Computed values

Experiment gives PtSb2 (Pa-3) a density of 10.964 g/cm³ (300 K). Calculations on platinum diantimonide (No. 225) with r2SCAN yield a crystal density of 10.14 g/cm^3, a mean nearest-neighbor separation of 2.857 Å, a unit-cell edge length a of 6.597 Å and an average Sb-site bond length (4 nearest neighbors) of 2.857 Å.
Experimentally, SnO2 (P42/mnm) has a band gap of 3.6 eV (300 K, optical). Calculations on rutile stannic oxide (No. 136) with optB88-vdW yield a calculated Eg of 0.72 eV.
When ZnCu2GeS2Se2 (alloy, I-4) is measured, the band gap is 1.69 eV (film, external quantum efficiency edge). With B3LYP, we obtain for ZnCu2GeS2Se2 (No. 42) a calculated Eg of 1.27 eV.
With HSE06, we obtain for Ga3InP2Sb2 (No. 6) a ΔHf of -0.25 eV/atom.
Calculations on Ni2CuGa (P4/mmm) (+4.5% shear strain between [110] and [001]) with OFR2 yield a DOS within ~0.2 eV of EF of 0.333 states/eV per atom, a strain energy of 9.010 meV/atom and a shear stress σs of 5.647 GPa.
Calculations on In3AlP3Sb (No. 6) (+1.2% axial strain in the [100] direction) with PET-MAD-S 1.6 (machine-learned potential) yield a cell volume per atom of 26.4 Å3/atom.
Calculations on TlHF2 (R-3m) (-0.5% uniaxial strain along [0001]) with PBEsol yield a low-frequency dielectric constant of 14.4.
Calculations on Ge7C (Pmm2) with SevenNet-0 (machine-learned potential) (remark: doubtful: it relaxed to a cell whose proportions differ from the given one's by over 8%; without LO-TO splitting) yield a highest phonon wavenumber at q = 0 (without LO–TO splitting) of 552 cm-1.
Calculations on Sn2PtCdO6 (No. 65) (at 6 GPa) with r2SCAN+rVV10 yield a calculated Eg of 0.00 eV.
Calculations on In6P2AsSb3 (No. 156) with PET-OMat-S (machine-learned potential) yield a min. optical phonon freq. at Γ (imag. as negative) of 22.96 cm-1, a direction-averaged lattice contribution to the thermal conductivity at 300 K of 5.344 W/mK, a 300 K lattice thermal conductivity (LTC) transverse to the c axis of 5.707 W/mK, a c-axis component of the lattice thermal conductivity tensor at 300 K of 4.618 W/mK and a directionally averaged lattice thermal conductivity at 300 K without isotope scattering of 5.357 W/mK.
In experiments on unstrained KNbO3 (P4mm), the volume is 12.98 Å³/atom (diffraction). Calculations on tetragonal potassium niobium oxide (+1% axial strain in the [001] direction) with HSE06 yield a cell volume per atom of 13.1 Å3/atom.
Calculations on nickel digermanide (No. 225) (using the NiSi2 cell parameters) with WC yield a DOS within ~0.2 eV of EF of 0.310 states/eV per atom, an average Fermi velocity of 8.062 10⁵ m/s and a maximum site-projected spin moment of 0.000 μB.
With PET-OMat-S+D3(BJ) (machine-learned potential), we obtain for MgZn5S2Te4 (Cm) a bulk modulus K of 53 GPa.
Calculations on CrFeCoSn (F-43m) with HSE06 yield a cell volume per atom of 15.2 Å3/atom.
Calculations on Pd2SrRaO6 (No. 156) with r2SCAN+D3(BJ) yield a low-frequency dielectric constant of 15.3.
Calculations on LuO3 (No. 63) (biaxial ε∥ = +2%, (001) plane) with r2SCAN yield a cell volume per atom of 11.5 Å3/atom.
With r2SCAN, we obtain for Zn2Ga3AlO8 (R-3m) (+1.5% biaxial strain in the (0001) plane) a unit-cell edge length a of 5.950 Å, a c-axis lattice parameter of 14.11 Å, a crystal density of 5.700 g/cm^3, a mean nearest-neighbor separation of 1.956 Å, a shortest Zn–neighbor distance in the first coordination shell of 1.959 Å and a maximum first-shell bond length around zinc of 1.993 Å.
Calculations on Sr2CdAu (Amm2) with PBEsol (remark: without LO-TO splitting) yield a highest phonon wavenumber at q = 0 (without LO–TO splitting) of 132 cm-1.
Calculations on carbon ditelluride (No. 205) (at 6 GPa) with rev-vdW-DF2 (remark: doubtful: the differences between the cells may be largely numerical noise or rounding; without LO-TO splitting) yield a highest phonon wavenumber at q = 0 (without LO–TO splitting) of 1077 cm-1.
With PET-OMAD-S (machine-learned potential), we obtain for CoMo2B2 (No. 71) (biaxial ε∥ = -0.5%, (001) plane) a strain energy of 0.822 meV/atom and an average of the two in-plane principal stresses (tension taken as positive) of -2.646 GPa.
Calculations on Mo2VNb5 (No. 5) (-1.5% axial strain in the [100] direction) with r2SCAN yield a cell volume per atom of 16.8 Å3/atom.
With MACE-MPA-0 (machine-learned potential), we obtain for VNbMoP3 (R3) a cell volume per atom of 14.4 Å3/atom.
With r2SCAN, we obtain for AgLiMg2 (No. 225) a room-temperature resistivity of 4.7 μΩ·cm.
With LDA, we obtain for GaAl3N3Bi (No. 156) a ΔHf of -1.09 eV/atom.
With r2SCAN, we obtain for ZnFe2Ti3 (No. 123) (at 7.5 GPa) a cell volume per atom of 13.0 Å3/atom.
Calculations on ZnMg4Se5 (No. 87) with HSE06 yield a cell volume per atom of 20.0 Å3/atom.
When unstrained BeO (P63mc) is measured, the band gap is 10.6 eV. With HSE06, we obtain for wurtzite beryllia (No. 186) (under uniaxial strain of +2% in the [11-20] direction, other dimensions fixed) a calculated lowest direct band-gap energy E_dir of 9.269 eV.
With HSEsol, we obtain for RuTaNbC (No. 187) a cell volume per atom of 13.4 Å3/atom.
With HSE06, we obtain for RuScSr2O6 (No. 225) (remark: not the ground state; without LO-TO splitting) a highest phonon wavenumber at q = 0 (without LO–TO splitting) of 849 cm-1.
Calculations on Ni2CaP2 (No. 139) with PBEsol+SOC yield a DOS within ~0.2 eV of EF of 0.440 states/eV per atom.
Calculations on ZnNaRbS2 (No. 15) (+3.6% shear, axes [010] and [100]) with PBEsol yield a min. optical phonon freq. at Γ (imag. as negative) of 41.72 cm-1, an average high-frequency dielectric constant of 4.119 and a long-wavelength refractive index n∞ averaged over polarisation directions of 2.030.
With HSE06, we obtain for BaSbAsO6 (No. 149) (at 16 GPa) a unit-cell edge length a of 4.996 Å, a c-axis lattice parameter of 5.385 Å, a crystal density of 6.134 g/cm^3, a mean nearest-neighbor separation of 1.905 Å, a shortest O–neighbor distance in the first coordination shell of 1.809 Å and a maximum first-shell bond length around oxygen of 1.947 Å.